compound, space group, system, theory, remark, result, experiment
Cs3NbPo4, I-43m, -, GGA-PBEsol, -, volume per atom 48.3 A^3/atom, -
calcium palladium oxide CaPdO3, P6322, "V_O[0] center, 30-site supercell", HSE06, -, calculated maximum gap around the Fermi energy 1.595 eV; calculated HOMO-LUMO gap 1.595 eV, -
indium gallium phosphide In3GaP4, P-4m2, "B_Ga center, site fraction 1/4", r2SCAN+SOC, -, energy of substitution 1.98 eV, -
Ti-Co-Cu compound Ti2CoCu, P4mm, -, EAM (force field), without LO-TO splitting, maximum zone-center phonon frequency (no LO-TO splitting) 277 1/cm, -
indium gallium aluminum arsenide InGa5AlAs7, R3m, "F_i[0] center, vs. pure elements, 42 atoms/cell", SevenNet-0 (machine-learned potential), -, ΔE_f -2.82 eV, -
chalcopyrite LiGaTe2, I-42d, -, LDA, -, E_form -0.59 eV per atom, -
K2Cd2SSe2, C2/m, -, GGA-PBEsol, -, Debye characteristic temperature from elastic data 153.6 K, -
hafnium tantalum tungsten silicide HfTaW2Si2, Fmm2, "(110) slab, 8.7 Å slab", HISS, -, vacuum work function 4.08 eV, -
WRh3, Pmmn, "(100) surface, 10.8 Å film", HISS, -, calculated energy band gap 0.00 eV, -
Ba-Cu-Ga compound BaCuGa2, Cmcm, "(001) slab, 10.6 Å slab", EV93, -, density of electronic states g(E) within roughly 0.2 eV on either side of the Fermi level 0.448 states/eV per atom, -
copper indium aluminum selenide Cu4In3AlSe8, P1, "Ge_In center (site 3 of 3), site fraction 1/6", r2SCAN+D3(BJ)+SOC, doubtful: it includes the strain energy of another functional's geometry, energy of substitution 1.73 eV, -
Zr8Al3In, Imm2, -, r2SCAN+SOC, doubtful: it includes the strain energy of another functional's geometry, energy relative to the composition-weighted average of Zr2In and Zr2Al in their P63/mmc forms 3.446 meV atom⁻¹, -
Ca-Zn-Al-Sn compound Ca3ZnAl3Sn2, P-62m, "(10-10) slab, 6.3 Å slab", GGA-PBEsol, -, surface energy γ 0.91 J/m2, -
Ta-Cr-Fe compound Ta2CrFe3, R-3m, -, LDA, -, density of electronic states g(E) within roughly 0.4 eV on either side of the Fermi level 1.431 states/eV per atom; spin polarization ratio near the Fermi energy -11.12 %; maximum site-projected spin moment 0.865 μ_B, -
barium gold indium oxide Ba2AuInO4, P4/mmm, "Hg_Au center, site fraction 1/4", HLE17, -, total spin magnetic moment of the cell 0.999 μ_B; maximum site-projected spin moment 0.222 μ_B, -
Zr-Ir compound ZrIr2, I41/amd, "(001) slab, 12.3 Å slab", GGA-PBEsol, -, surface energy γ 2.65 J/m2, -
Cs2ThI4Br2, I4/mmm, -, HSE06, -, calculated energy band gap 4.08 eV, -
Ca2TeCl2, P-3m1, -, SCAN, doubtful, directionally averaged hole effective mass (harmonic mean) 0.644 m_e, -
Li6CoO4, P42/nmc, "Mn substituting for Li (site 2 of 2), 8.33% Mn", HSE06, -, calculated maximum gap around the Fermi energy 1.303 eV; calculated HOMO-LUMO gap 1.303 eV; total spin magnetic moment of the cell 10 μ_B, -
barium calcium lead selenide Ba2CaPbSe4, P2/m, -, MACE-MPA-0 (machine-learned potential), -, Debye characteristic temperature from elastic data 218.5 K, -
U-Ru-Ga compound URuGa, P-62m, "(10-10) slab, 5.8 Å slab", GGA-PBEsol, -, surface energy γ 1.92 J/m2, -
Sr-Pt-Sn compound Sr2Pt2Sn, C2/c, -, rev-vdW-DF2, -, density of electronic states g(E) within roughly 0.2 eV on either side of the Fermi level 0.523 states/eV per atom, -
potassium lead zirconium selenide K2PbZrSe4, P2/m, "P_Se center (6-fold site), site fraction 1/16", GGA-PBEsol, doubtful, energy of substitution 1.72 eV, -
scandium indium gallium nitride Sc2InGa2N5, C2/m, "(100) slab, 10.4 Å slab", HSE06, -, ionisation energy 5.31 eV, -
Mg2Ag2In, P4/mbm, "(100) surface, 7.5 Å film", HISS, doubtful, density of electronic states g(E) within roughly 0.2 eV on either side of the Fermi level 0.352 states/eV per atom, -
Au-Ag-In compound AuAgIn4, P4/mmm, "V_Au[0] center, vs. pure elements, 24 atoms/cell", r2SCAN+SOC, doubtful: it includes the strain energy of another functional's geometry, ΔE_f 1.33 eV, -
β-nickel(II) pyrophosphate, -, "(110) slab, 9.9 Å slab", r²SCAN, not the ground state, magnetic moment per atom 0.36 μ_B/atom, -
Pt3NiS8, R-3m, -, rev-vdW-DF2, -, volume per atom 19.2 A^3/atom, -
GeP (germanium phosphide), -, "P_Ge[0] center in a sheet, 48-site supercell", MS0, -, vacuum work function 4.13 eV, -
indium manganese gallium oxide InMn2GaO6, R3, -, HSE06, doubtful, calculated maximum gap around the Fermi energy 1.417 eV, -
Ni3Sn-type La3Al, P63/mmc, "(0001) surface, 10.7 Å film", r²SCAN, -, calculated energy band gap 0.00 eV, "bulk La3Al (P63/mmc): band gap = 0 eV (a metal, no gap)"
titanium tungsten molybdenum carbide Ti2WMoC4, C2/m, -, GGA-PBEsol, without LO-TO splitting, maximum zone-center phonon frequency (no LO-TO splitting) 726 1/cm, -